DFT results

At the DFT (LDA) level, Fe6ZnGe [P2/m, no. 10] shows an average volume per atom of 11.4 Å3/atom.
According to HSE06@PBE, TlGaSeTe [Fmmm, no. 69] (uniaxial strain ε = -1% along [100]) has a calculated VBM–CBM gap of 0.84 eV.
According to DFT-PBEsol, HfTiSi4N8 [Pm, no. 6] has a calculated smallest valence-to-conduction band gap at the same k-point of 2.190 eV.
At the DFT (r2SCAN) level, PtNi3GeSi3 [Pm] (+2% uniaxial strain along [100]) shows a distance from Ni to its farthest first-shell neighbor of 2.854 Å and an average transverse strain of -0.625 %.
According to DFT-PBE, Ta2Se8I [I422] has an average volume per atom of 28.1 Å3/atom.
At the MACE-MPA-0 (machine-learned potential) level, SnCd2ZnO4 [P3m1] shows a formation energy per atom of -1.19 eV per atom.
According to HSE06@PBE, Ba7CaHf8O24 [Pm-3m] has a calculated VBM–CBM gap of 5.32 eV.
According to DFT (LDA), BaSr2Hf3O9 [P4/mmm, no. 123] (remark: doubtful: it includes the strain energy of another functional's geometry) has a formation energy per atom of -3.68 eV per atom.
At the DFT-PBE level, K2MnPI [Ima2, no. 46] (remark: not the ground state) shows an average volume per atom of 34.5 Å3/atom.
At the DFT-PBEsol level, Na2SrV4O12 [P4/nbm] (+1.5% uniaxial strain along [110]) shows an a-axis lattice constant of 10.61 Å, a unit cell dimension c of 4.970 Å, a density ρ of 3.143 g/cm³, an average distance from each atom to its closest neighbor of 1.810 Å, a minimum distance from V to its nearest neighbors of 1.650 Å and a distance from V to its farthest first-shell neighbor of 1.799 Å. In experiments on unstrained Na2SrV4O12 (P4/nbm), a = 10.634, c = 4.962 Å (powder diffraction).
At the PET-OMat-S (machine-learned potential) level, B-tantalum(V) oxide shows an average volume per atom of 12.4 Å3/atom. When Ta2O5 (Pmmm) is measured, the volume is 12.73 Å³/atom (diffraction).
According to DFT-PBE, strontium nitride fluoride [R-3m, no. 166] has a formation energy per atom of -1.86 eV per atom.
According to DFT-PBEsol, rubidium tungstate [C2/m, no. 12] has a minimum distance from O to its nearest neighbors of 1.781 Å and a distance from O to its farthest first-shell neighbor of 1.785 Å.
At the DFT-PBE level, Pb2ZnSe3 [Immm, no. 71] shows a formation energy per atom of -0.47 eV per atom.
According to PBEsol+U, HfZr2TiO8 [P2, no. 3] (P2-ordered, unlike-pair fraction 25%) has an E − E(C222 order, 100% unlike pairs) of 0.915 meV/atom.
According to DFT-PBEsol, BaSrZr2O6 [R3m] (remark: doubtful) has a unit cell dimension c of 14.45 Å.
According to DFT (r2SCAN), CSiO4 [I41md] (-2.4% uniaxial strain along [110]) has a direction-averaged hole mass m_h (harmonic mean) of 1.911 mₑ, a strain energy of 1.818 meV/atom and a uniaxial stress (tension positive) of -2.298 GPa.
According to DFT-PBEsol, TaNbW2Si8 [Cmmm, no. 65] (Cmmm-ordered, unlike-pair fraction 100%) has a density ρ of 8.613 g/cm³ and an average distance from each atom to its closest neighbor of 2.640 Å.
According to PET-MAD-S 1.6 (machine-learned potential), Nb6AlSiC4 [P-6m2, no. 187] has a K_0 of 201 GPa.
At the PBE+D3(BJ) level, CsAgO [I4/mmm] (at 6 GPa) shows an average volume per atom of 22.6 Å3/atom. As measured, CsAgO (I4/mmm) at ambient pressure has a volume of 26.96 Å³/atom (diffraction).
At the PET-OMAD-S (machine-learned potential) level, NbAg [R-3m, no. 166] shows an average volume per atom of 17.0 Å3/atom.
According to MACE-MPA-0 (machine-learned potential), Cu4PtNi2Al [R-3m] (at 6 GPa) has an average volume per atom of 12.0 Å3/atom.
According to DFT (LDA), ordered Ge0.5Si0.5O2 [C2, no. 5] (ε_biax = -0.8% in the (001) plane) has an average volume per atom of 14.7 Å3/atom.
At the DFT (r2SCAN) level, W3Ag [P2/m] (+2% biaxial strain in the (010) plane) shows a density of electronic states g(E) within roughly 0.2 eV on either side of the Fermi level of 0.661 states/eV per atom.
At the MS2 level, MoFeB [P-62m] (on the lattice of NbFeB) (remark: doubtful) shows a net magnetic moment μ of 0.44 μB per atom.
At the DFT-PBEsol level, CaCdZnSb2 [P3m1, no. 156] (ε_biax = -2% in the (0001) plane) shows an average volume per atom of 25.7 Å3/atom.
At the DFT (r2SCAN) level, Nb5P6 [P63/mcm, no. 193] shows a formation energy per atom of -0.76 eV per atom.
At the PET-OMAD-S (machine-learned potential) level, HfV3Si8 [Amm2, no. 38] shows a K_0 of 151 GPa.
At the GFN1-xTB (tight binding) level, Pb3ZnTe4 [R-3m, no. 166] shows a lowest optical phonon frequency at Γ (imaginary shown as negative) of 53.90 cm^-1.
At the DFT-PBEsol level, Si5CGe4 [Imm2] (+0.5% biaxial strain in the (001) plane) shows a lowest optical phonon frequency at Γ (imaginary shown as negative) of 65.87 cm^-1.
According to HSEsol, tetragonal SnTiO3 [P4mm] has a calculated smallest valence-to-conduction band gap at the same k-point of 3.208 eV.
At the DFT-PBE level, NbZrO4 [P4/mmm, no. 123] shows a calculated VBM–CBM gap of 0.00 eV.